First-principles data

| crystal | symmetry | system | theory | remark | result | measured |
|---|---|---|---|---|---|---|
| Co3 Ni2 Si10 | C2/m | Al at the Co position (site 2 of 2), 1 out of 6 | r2SCAN | doubtful: it includes the strain energy of another functional's geometry | substitution energy 3.54 eV | - |
| In2 N5 Sc2 Y1 | I4mm | - | PBEsol | - | a-axis lattice constant 3.278 Å; lattice parameter c 23.17 Å | - |
| Al2 In1 P3 | Cmc21 | (100) surface, d_slab = 12.0 Å | PBE | - | mean nearest-neighbour distance 2.384 Å; film thickness measured between the outermost atomic centers 10.54 Å; shortest interatomic distance d_min 2.311 Å | - |
| Ga1 Te2 Tl1 | I4/mcm | - | PBEsol | - | volume 29.3 A^3/atom | volume 30.48 Å³/atom (diffraction) |
| BaSr2Ti3O9 | P-3m1 | - | rigid-ion Morse (force field) | - | volume 12.3 A^3/atom | - |
| As1 Co1 Li1 | P4/nmm | (001) surface, d_slab = 6.1 Å | SevenNet-0 (machine-learned potential) | - | surface energy per unit area 0.34 J/m2 | - |
| As1 Ga1 In1 N1 | R3m | (11-20) surface, d_slab = 7.6 Å | PBE | - | ionization potential (IP) 5.03 eV | - |
| C3 Ta1 Ti1 V1 | I4mm | - | PET-OMAD-S (machine-learned potential) | - | lowest Γ-point phonon frequency excluding acoustic modes (imaginary reported as negative) 164.8 cm-1 | - |
| ordered GaAs0.5P0.5 | Cm | (010) surface, d_slab = 11.7 Å | HSE06@PBE | - | E_vac − E_CBM 3.67 eV | - |
| Ag1 Pd2 Sn2 | P3m1 | neutral Pd antisite on the Ag site, 30-atom simulation cell, with respect to the elemental phases | rev-vdW-DF2 | doubtful: it includes the strain energy of another functional's geometry | formation energy E_f -0.44 eV | - |
| Cu1 Li2 O2 | Immm | (010) surface, d_slab = 7.4 Å | PBE | doubtful | surface energy per unit area 0.58 J/m2 | - |
| PdTiMoSe6 | Cm | sheet, 1 layer | r2SCAN+rVV10 | doubtful | workfunction 5.39 eV | - |
| CaF2-type NiSi2 | - | (111) surface, d_slab = 12.6 Å | PET-OMAD-S (machine-learned potential) | - | surface energy per unit area 1.15 J/m2 | - |
| Al6 As7 Ga1 | Cm | neutral As monovacancy (site 6 of 7), supercell of 42 atoms | PBE | - | calculated energy gap between occupied and unoccupied states 0.000 eV | - |
| Al2 B3 N5 | C2 | - | PBE0@PBE | - | calculated largest eigenvalue gap in the neighborhood of the Fermi level 5.237 eV; calculated energy gap between occupied and unoccupied states 5.237 eV | - |
| Pb2BiSb3O6S6 | P1 | - | MACE-MPA-0 (machine-learned potential) | doubtful: it relaxed to a cell whose proportions differ from the given one's by over 8% | volume 21.1 A^3/atom | - |
| Ga1 In1 Li3 | R3m | (11-20) surface, d_slab = 9.2 Å | PBEsol | - | calculated energy gap 0.00 eV | - |
| ZnAl3C3 | R3m | - | PET-OMAD-S (machine-learned potential) | - | heat of formation 0.20 eV per atom | - |
| Ge3 S1 Se2 Sn3 Te3 | Cm | - | LDA | doubtful: the gap is so narrow that the bands may be inverted | conduction-band effective mass 0.13 m0 | - |
| C1 Ge1 | P-6m2 | neutral Ge monovacancy, supercell of 36 atoms | PBE | - | calculated energy gap between occupied and unoccupied states 0.000 eV | - |
| Hf1 Se1 Si1 | P4/nmm | neutral Se monovacancy, 24-atom supercell at -1% equibiaxial strain parallel to (001), pure elements as reservoirs | LDA | doubtful: it includes the strain energy of another functional's geometry | formation energy E_f 3.91 eV | - |
| ordered Hf0.5Zr0.5O2 | Pc | neutral O monovacancy (site 1 of 4), 24-atom simulation cell, with respect to the elemental phases | PBEsol | - | formation energy E_f 6.45 eV | - |
| zinc-blende AlAs | F-43m | - | PBE | - | Hill shear modulus 39.80 GPa; isotropic Young's modulus in the Voigt–Reuss–Hill (VRH) scheme 99.75 GPa; elastic stiffness c11 103.9 GPa; elastic stiffness c12 49.04 GPa; elastic stiffness c44 51.11 GPa; highest Gamma-point phonon wavenumber of the calculated cell 375.5 cm-1 | shear modulus 42.4 GPa, Young's modulus 116 GPa, C11 119.3 GPa (zinc blende, 300 K), C12 57 GPa, C44 57.2 GPa (zinc blende, 300 K) |
| 2H-SiC | P63mc | N substituting for C, 1 in 18 | PBE | doubtful | total magnetic moment per cell 0.000 Bohr magnetons; largest atomic spin magnetic moment 0.000 Bohr magnetons | - |